Computed values

We ran r²SCAN+D3(BJ) on SrAg₂GaS₄(100) surface (I4̄2m, no. 121) (13.5 Å film) and found that its work function is 6.18 eV. When Si₃₅C₃₃O₂ (P1, no. 1) (middle pair) is calculated with DFT-r2SCAN, the minimum distance between the two oxygen atoms is 4.136 angstrom. When a (010) surface slab of Sr₅Si₄ (about 7 Å thick, with Ba for the outermost Sr) is calculated with DFT-PBEsol, the work function is 2.85 eV. When a neutral Ga vacancy (site 2 of 5) in Ba2InGa7 (P-4m2) (30-atom cell) is calculated with DFT-PBEsol, the density of states within about 0.4 eV of the Fermi energy is 0.298 states/eV per atom. We ran r²SCAN+SOC on Cd at the Mg position (Cd(Mg)) in MgY₄Ga₃ (P4/mmm, no. 123) (1 in 4) and found that its density of states within about 0.4 eV of the Fermi energy is 0.506 states/eV per atom. We ran DFT-r2SCAN on a neutral vacancy on the Mo sublattice (V(Mo)) in Ti₂WMoTe₈ (P6̄m2, no. 187) (48-atom cell) and found that its density of states within about 0.4 eV of the Fermi energy is 0.462 states/eV per atom. When a neutral Y-on-Al antisite defect (Y(Al)) in MgY₂AlN (P4/mmm, no. 123) (30-atom cell, from the pure elements) is calculated with DFT-PBEsol, the ΔEf is 3.69 eV. When ordered Ta₀.₅Nb₁.₅C(010) surface (Pmn2₁, no. 31) (10.9 Å film) is calculated with SG4, the density of states within about 0.2 eV of the Fermi energy is 0.670 states/eV per atom. When Ta₂Rh₂In(001) surface (I4/mmm, no. 139) (8.4 Å film) is calculated with TM (remark: doubtful: it includes the strain energy of another functional's geometry), the surface formation energy is 4.07 J/m2. We ran DFT-r2SCAN on pyrite-type RuO₂ and found that its cell length a is 4.838 angstrom. As measured, it has a = 4.859 Å (time-of-flight neutron powder diffraction). When a neutral vacancy on the Pt sublattice (V(Pt)) in Ti₃PtC₂ (P6₃/mmc, no. 194) (48-atom cell) is calculated with DFT-r2SCAN, the average outward relaxation of the first-neighbor shell around the defect is -0.004 angstrom and the largest atomic shift in the host crystal is 0.044 angstrom. When Ca2SiTeSe3 (Amm2) is calculated with mBEEF, the V/N is 28.8 Å³ per atom. We ran DFT-r2SCAN on Hf substituting for Nb (next to 12 Al) in Ti3Nb3Al10 (Cmmm) (1 in 6) and found that its ΔE_sub is -0.10 eV. We ran HSEsol on Sc₆GeTe₅ (C2/m, no. 12) and found that its density of states within about 0.4 eV of the Fermi energy is 0.443 states/eV per atom. When Ta at the Pb position (Ta(Pb)) in rock-salt PbTe (Fm3̄m, no. 225) (1 in 16) is calculated with DFT-HSE06, the total spin magnetic moment of the cell is 3 μ_B and the highest spin moment of any atom is 1.739 μ_B. We ran DFT (LDA) on Zr6TeSe5 (P-62m) (remark: doubtful: it includes the strain energy of another functional's geometry) and found that its ΔEf is -1.33 eV per atom.